The (21-34) facet of Lu3InO6 (R-3, rhombohedral) was studied in r2SCAN, where its γ_surf equals 1.44 J/m^2.

KAuS (Ccc2, orthorhombic) was studied in HSEsol, where its magnetic moment per atom equals 0.00 μB/atom.

AgPb2Cu2(AsO4)3 (I41/a, tetragonal) was studied in r2SCAN, where its crystal density equals 6.82 g/cm³, its decomposition energy (negative if stable) equals 62 meV/atom and its cohesion energy equals 4.09 eV atom⁻¹.

Within r2SCAN, MgTi5B4N4 (R-3m, rhombohedral) is found to have a magnetic moment per atom of 0.00 μB/atom.

Within HSE06 with spin-orbit coupling where it matters, at 300 K, Ca4YAsS4 (Immm) (carriers: holes) is found to have a HSE06 hole DOS mass of 0.80 m_e.

Within HSE06, on the structure from r2SCAN+rVV10, PbHfS3 (R3c, rhombohedral) is found to have an ion-clamped dielectric constant from the HSE06 hybrid functional of 8.93.

Within HSE06+D3, of the electrons alone, at long wavelengths, Li2Sn2Te3 (R-3m, rhombohedral) is found to have a RI of 3.973 and a birefringence of 0.771.

CaV2O6 (Pbcn) was studied in r2SCAN+U, where its magnetic moment per atom equals 0.00 μB/atom.

Fe3Pt7 (C2/m, monoclinic) was studied in r2SCAN, where its volume per atom equals 14.6 Å3/atom.

Be4PoTe3 (P-43m) (temperature: 300) was studied in Boltzmann equation in PET-MAD, on a structure that the potential relaxed and DFT didn't, where its orientationally averaged κph at T = 300 K from the BTE with MLIP force constants equals 39.90 W m-1 K-1, its κL along the highest-κL direction (BTE, MLIP, 300 K) equals 39.90 W m-1 K-1, its MLIP-BTE phonon thermal conductivity at 300 K, minimised over all directions equals 39.90 W m-1 K-1, its κL,max/κL,min at 300 K (MLIP, BTE) equals 1.00, its MLIP-BTE average κ_lat at 300 K with no isotope scattering equals 50.83 W m-1 K-1 and its MLIP-BTE average phonon linewidth normalized by frequency at 300 K equals 0.39 %.

Rh4Be3Al (Im-3m) was studied in r2SCAN, where its incompressibility equals 220 GPa.

Na3SrTa4O12 (Im-3, cubic) was studied in r2SCAN, where its incompressibility equals 150 GPa.

SrCuBS4 (P42/mnm, tetragonal) was studied in r2SCAN, where its magnetic moment per atom equals 0.00 μB/atom.

MgZnO2 (Pna21, orthorhombic) was studied in r2SCAN, where its ΔHf equals -2.25 eV atom⁻¹.

Within r2SCAN+U, LiNi2O4 (P4332, cubic) is found to have a magnetic moment per atom of 0.00 μB/atom.

Within r2SCAN, PdPtSe2 (P42/m, tetragonal) (temperature: 300, grain: 50) is found to have a relative weight of four-phonon processes in the scattering of heat-conducting phonons at 300 K (r2SCAN Boltzmann transport) of 12.6 %, a phonon MFP at 50% of cumulative κL at 300 K from the Boltzmann transport equation with r2SCAN of 147.7 nm and a κL/κL,bulk for a grain size of 50 nm (r2SCAN, 300 K) of 32 %.

Within PBEsol, ZnGaAl (P3m1, trigonal) is found to have a shear modulus of 10 GPa and an E of 28 GPa.

The (110) facet of LiMgPt6 (Fm-3m, cubic) was studied in r2SCAN, where its vacuum work function equals 4.73 eV.

In the lab, BaH2I2O7 (C2/c) shows a bulk modulus of 37.2 GPa (single crystal, 295 K, high-pressure single-crystal X-ray diffraction to 15 GPa). Within r2SCAN+rVV10, Ba(IO3)2·H2O (P-1, triclinic) is found to have an incompressibility of 39 GPa.

Within r2SCAN, Ba2La2Nd2Mg3HfTa2O18 (P21/c, monoclinic) is found to have a shear modulus of 78 GPa and an E of 198 GPa.

FrNb3O8 (P21/m, monoclinic) was studied in HSE06, where its calculated Eg^dir equals 4.93 eV, its calculated electronic band gap Eg with SOC included equals 4.90 eV, its crystal density equals 4.87 g/cm³ and its decomposition energy (negative if stable) equals 42 meV/atom.

Mg2FeGaAl2O8 (Imm2, orthorhombic) was studied in r2SCAN+U, where its magnetic moment per atom equals 0.00 μB/atom.

K4BaZn6P6 (P312, trigonal) was studied in r2SCAN, where its ΔHf equals -0.61 eV atom⁻¹.

BeTa4Te4 (Pbam, orthorhombic) was studied in r2SCAN, where its root-mean-square Fermi speed ⟨v_F²⟩^(1/2) equals 3.08 10⁵ m/s, its plasma energy along the a direction equals 0.82 eV, its ωp (E ∥ b) equals 0.76 eV, its ωp (E ∥ c) equals 3.48 eV and its r2SCAN plasma frequency anisotropy ωp,max/ωp,mid equals 4.2.